Mg₂SeS (No. 115)
functional: PET-MAD-S 1.6+D3(BJ) (machine-learned potential)
C44: 27.66 GPa
isotropic Poisson ratio (VRH): 0.342
longitudinal wave velocity of the polycrystalline aggregate: 5.343 km/s
vt (polycrystal): 2.616 km/s
Debye temperature derived from elastic moduli: 302.9 K

Co₄NiSi₁₀ (No. 166)
functional: MACE-MPA-0 (machine-learned potential)
C44: 60.19 GPa
isotropic Poisson ratio (VRH): 0.337
longitudinal wave velocity of the polycrystalline aggregate: 7.571 km/s
vt (polycrystal): 3.751 km/s
Debye temperature derived from elastic moduli: 532.6 K

Mg₃Zn₂Se₅ (No. 139)
functional: PBEsol
C44: 41.38 GPa
isotropic Poisson ratio (VRH): 0.245
longitudinal wave velocity of the polycrystalline aggregate: 5.026 km/s
vt (polycrystal): 2.921 km/s
Debye temperature derived from elastic moduli: 358.5 K

SiGe (P-3m1)
functional: PBEsol
C44: 43.33 GPa

PdAl₂ (No. 225)
functional: PBE
C44: 37.60 GPa
isotropic Poisson ratio (VRH): 0.363
longitudinal wave velocity of the polycrystalline aggregate: 5.518 km/s
vt (polycrystal): 2.561 km/s
Debye temperature derived from elastic moduli: 330.5 K

Cu₂InGaO₄ (No. 164)
functional: SevenNet-0+D3(BJ) (machine-learned potential)
C44: 10.85 GPa
isotropic Poisson ratio (VRH): 0.401
longitudinal wave velocity of the polycrystalline aggregate: 5.369 km/s
vt (polycrystal): 2.187 km/s
Debye temperature derived from elastic moduli: 317.7 K

Hg₄SSe₃ (No. 156)
functional: AM05
C44: 10.83 GPa
isotropic Poisson ratio (VRH): 0.390
longitudinal wave velocity of the polycrystalline aggregate: 3.013 km/s
vt (polycrystal): 1.278 km/s
Debye temperature derived from elastic moduli: 140.3 K

ScZnTl (No. 194)
functional: MACE-MPA-0 (machine-learned potential)
C44: 41.64 GPa
isotropic Poisson ratio (VRH): 0.260
longitudinal wave velocity of the polycrystalline aggregate: 3.970 km/s
vt (polycrystal): 2.261 km/s
Debye temperature derived from elastic moduli: 272.5 K

TiCoCu₂ (No. 99)
functional: MACE-MPA-0 (machine-learned potential)
C44: 67.71 GPa
isotropic Poisson ratio (VRH): 0.385

wurtzite CdTe
functional: PET-OMAD-S (machine-learned potential)
C44: 11.52 GPa
isotropic Poisson ratio (VRH): 0.354
longitudinal wave velocity of the polycrystalline aggregate: 3.153 km/s
vt (polycrystal): 1.498 km/s
Debye temperature derived from elastic moduli: 154.4 K
experiment: CdTe (F-43m): Poisson's ratio = 0.4; CdTe (sphalerite, F-43m): Debye temperature = 163 K (0 K); CdTe (zincblende, F-43m): longitudinal speed of sound = 3.4 km/s (300 K), transverse speed of sound = 1.7 km/s (300 K)

TiSnSi₈C₁₀ (No. 160)
functional: PBEsol
C44: 65.77 GPa

Au (No. 139)
functional: LDA
C44: 45.61 GPa

wurtzite AlSb (P63mc), on the lattice of GaSb
functional: PET-MAD-S 1.6+D3(BJ) (machine-learned potential)
C44: 21.65 GPa
isotropic Poisson ratio (VRH): 0.301
longitudinal wave velocity of the polycrystalline aggregate: 4.640 km/s
vt (polycrystal): 2.478 km/s
Debye temperature derived from elastic moduli: 270.0 K
experiment: unstrained AlSb (F-43m): Poisson's ratio = 0.268 (isotropic average of measured elastic constants), longitudinal speed of sound = 4.91 km/s, transverse speed of sound = 2.84 km/s, Debye temperature = 292 K (referred to 0 K)

W₂Nb₂C₃ (No. 139)
functional: PET-OMat-S (machine-learned potential)
C44: 130.7 GPa
isotropic Poisson ratio (VRH): 0.265
longitudinal wave velocity of the polycrystalline aggregate: 6.583 km/s
vt (polycrystal): 3.720 km/s
Debye temperature derived from elastic moduli: 535.3 K

Pb₅Ge₁₁ (No. 156)
functional: PET-OMat-S (machine-learned potential)
C44: 19.60 GPa
isotropic Poisson ratio (VRH): 0.282
longitudinal wave velocity of the polycrystalline aggregate: 3.329 km/s
vt (polycrystal): 1.835 km/s
Debye temperature derived from elastic moduli: 196.3 K

Ag₂GaAlS₄ (No. 82)
functional: MACE-MPA-0 (machine-learned potential)
C44: 27.28 GPa
isotropic Poisson ratio (VRH): 0.355
longitudinal wave velocity of the polycrystalline aggregate: 4.465 km/s
vt (polycrystal): 2.118 km/s
Debye temperature derived from elastic moduli: 253.2 K

Be₁₂Hf (No. 139)
functional: PET-OMat-S (machine-learned potential)
C44: 122.7 GPa
isotropic Poisson ratio (VRH): 0.105
longitudinal wave velocity of the polycrystalline aggregate: 8.492 km/s
vt (polycrystal): 5.642 km/s
Debye temperature derived from elastic moduli: 884.1 K

RbAgCl₂ (No. 123)
functional: PET-OMat-S (machine-learned potential)
C44: 6.46 GPa

Pd
functional: PBE
C44: 69.21 GPa
experiment: C44 = 72 GPa (single crystal)

LiZnPTe₄ (No. 82)
functional: PET-MAD-S 1.6 (machine-learned potential)
C44: 16.46 GPa
isotropic Poisson ratio (VRH): 0.283
longitudinal wave velocity of the polycrystalline aggregate: 2.821 km/s
vt (polycrystal): 1.553 km/s
Debye temperature derived from elastic moduli: 163.2 K

LiZn₂ (No. 191)
functional: PET-OMAD-S (machine-learned potential)
C44: 14.41 GPa
isotropic Poisson ratio (VRH): 0.282
longitudinal wave velocity of the polycrystalline aggregate: 4.362 km/s
vt (polycrystal): 2.404 km/s
Debye temperature derived from elastic moduli: 328.9 K

GeSi₇C₈ (No. 156)
functional: SevenNet-l3i5 (machine-learned potential)
C44: 106.1 GPa
isotropic Poisson ratio (VRH): 0.251
calculated Vickers hardness (empirical relation): 18.88 GPa
longitudinal wave velocity of the polycrystalline aggregate: 10.31 km/s
vt (polycrystal): 5.944 km/s
Debye temperature derived from elastic moduli: 891.3 K

GaAl₆BP₈ (No. 111)
functional: PET-OMAD-S (machine-learned potential)
C44: 60.32 GPa
isotropic Poisson ratio (VRH): 0.265
calculated Vickers hardness (empirical relation): 7.465 GPa
longitudinal wave velocity of the polycrystalline aggregate: 7.624 km/s
vt (polycrystal): 4.313 km/s
Debye temperature derived from elastic moduli: 533.8 K

Y2PN (P4/mmm)
functional: r²SCAN
C44: 74.77 GPa
isotropic Poisson ratio (VRH): 0.198
longitudinal wave velocity of the polycrystalline aggregate: 6.789 km/s
vt (polycrystal): 4.166 km/s
Debye temperature derived from elastic moduli: 512.8 K

YScN₂ (No. 123)
functional: PBEsol
remark: doubtful
C44: 139.3 GPa
isotropic Poisson ratio (VRH): 0.200
longitudinal wave velocity of the polycrystalline aggregate: 8.426 km/s
vt (polycrystal): 5.159 km/s
Debye temperature derived from elastic moduli: 724.0 K

TaNbC₂ (No. 123)
functional: PET-OMat-S (machine-learned potential)
C44: 130.0 GPa

HfSnSi2O8 (I-4m2)
functional: MACE-MPA-0 (machine-learned potential)
C44: 85.29 GPa

CoCuGa₃ (No. 156)
functional: PET-OMat-S (machine-learned potential)
C44: 54.63 GPa
isotropic Poisson ratio (VRH): 0.274
longitudinal wave velocity of the polycrystalline aggregate: 4.996 km/s
vt (polycrystal): 2.790 km/s
Debye temperature derived from elastic moduli: 378.9 K

Ni₂AsSb (No. 187)
functional: MACE-MPA-0 (machine-learned potential)
C44: 52.86 GPa
isotropic Poisson ratio (VRH): 0.316
longitudinal wave velocity of the polycrystalline aggregate: 4.771 km/s
vt (polycrystal): 2.473 km/s
Debye temperature derived from elastic moduli: 325.9 K

Lu₄Y₂O₉ (No. 146)
functional: MACE-MPA-0 (machine-learned potential)
C44: 86.16 GPa
isotropic Poisson ratio (VRH): 0.352
longitudinal wave velocity of the polycrystalline aggregate: 5.139 km/s
vt (polycrystal): 2.458 km/s
Debye temperature derived from elastic moduli: 349.3 K

B2 CoAl (Pm-3m)
functional: PBEsol
C44: 152.4 GPa
vt (polycrystal): 4.329 km/s
Debye temperature derived from elastic moduli: 638.3 K
experiment: Debye temperature = 630 K (calorimetric, adiabatic low-temperature calorimetry)

Sc₂InGaO₆ (No. 164)
functional: SevenNet-l3i5 (machine-learned potential)
C44: 58.21 GPa